formula & symmetry & system & theory & theoretical smallest direct gap [eV] & measured \\
\hline
MgGeO2 & C2/m & at 20 GPa & rev-vdW-DF2 & 2.780 & - \\
tausonite (strontium titanium trioxide) & - & pressurized to 20 GPa & rSCAN & 2.710 & SrTiO3 (perovskite, Pm-3m) at ambient pressure: smallest direct gap 3.75 eV (ellipsometry) \\
moganite (silicon(IV) oxide) & C2/c & uniaxial strain ε = +1% along [001] & r2SCAN meta-GGA & 6.737 & unstrained SiO2 (P42/mnm): optical gap 8.75 eV (single crystal, 290 K, optical absorption threshold) \\
Al₄TeSe₂S & P3m1 & +2.25% shear, axes [1-100] and [0001] & PBE+D3(BJ) & 1.240 & - \\